At the r2SCAN level, Nb7ScNa26O32 in P1 shows a volume of 12.2 Å3/atom. At the r2SCAN level, AgK2Sb in Cmcm shows a volume of 34.3 Å3/atom. Experimentally, AgK2Sb (C2221) has a volume of 33.97 Å³/atom (diffraction). According to r2SCAN+rVV10, Sn6In4Zn2Ba7Br2 in R-3m has a volume of 33.9 Å3/atom. According to r2SCAN, Mo4W3C5 in P-6m2 has a volume of 11.4 Å3/atom. According to r2SCAN, Co2FeB3 in Pnma has a volume of 7.7 Å3/atom. At the r2SCAN level, Nb3Ta5O20 in C2/m shows a volume of 14.1 Å3/atom. At the r2SCAN level, AgPbAuO2 in C2/c shows a volume of 17.9 Å3/atom. At the r2SCAN level, Al2In2Ti6N3 in R-3m shows a volume of 14.3 Å3/atom. At the HSE06 level, KLiO in P4/nmm shows a volume of 13.2 Å3/atom. According to r2SCAN, Hf3SnO18As4 in Cm has a volume of 13.9 Å3/atom. According to r2SCAN, Hf3MgC2N2 in R-3m has a volume of 11.9 Å3/atom. At the r2SCAN level, Al2Sr2O5 in Pbam shows a volume of 11.9 Å3/atom. At the r2SCAN+rVV10 level, HgPb7Ba6Se14 in R-3 shows a volume of 31.7 Å3/atom. According to r2SCAN, TiTh2N4 in Cmce has a volume of 13.9 Å3/atom. At the r2SCAN+rVV10 level, double perovskite BiYSr2O6 shows a volume of 14.7 Å3/atom. According to r2SCAN, Sn2TiZrO6 in R3 has a volume of 17.1 Å3/atom. According to r2SCAN, Al3Mn3Ge in P4/nmm has a volume of 14.5 Å3/atom. At the r2SCAN level, EuLu6ZrMo12O48 in P1 shows a volume of 20.0 Å3/atom. According to r2SCAN, In7Pt2Ca in I4/mmm has a volume of 23.2 Å3/atom. According to r2SCAN, chalcopyrite CaGeN2 has a volume of 13.1 Å3/atom. According to r2SCAN, In2NbTi2N2 in R3m has a volume of 14.4 Å3/atom. According to r2SCAN+rVV10, Sn7Ga31TcSb16AsTe8 in Cm has a volume of 28.7 Å3/atom. According to PBEsol, Ni3CoBa2Si4 in P-4m2 has a volume of 18.5 Å3/atom. According to r2SCAN, Th7Co4Ge2Si7 in Pm has a volume of 20.6 Å3/atom. According to r2SCAN, CoFe3 in P4/mmm has a volume of 11.5 Å3/atom. According to r2SCAN+rVV10, Sn3Ba9Na2O4 in Cmmm has a volume of 30.3 Å3/atom. According to r2SCAN+rVV10, In2Sc3KSe6 in C2/m has a volume of 25.2 Å3/atom. At the r2SCAN+rVV10 level, As2Se2S in C2/m shows a volume of 23.7 Å3/atom. According to r2SCAN, Zr3CN5 in Pmmm has a volume of 14.3 Å3/atom. At the r2SCAN level, Sr2Ca3F10 in R-3m shows a volume of 14.5 Å3/atom. At the r2SCANh level, Ti7MgLu15SbO40 in P1 shows a volume of 13.8 Å3/atom. According to HSE06, Gd2S3 in Pnma has a volume of 22.2 Å3/atom. When Gd2S3 (Pnma) is measured, the volume is 22.06 Å³/atom (293 K, diffraction).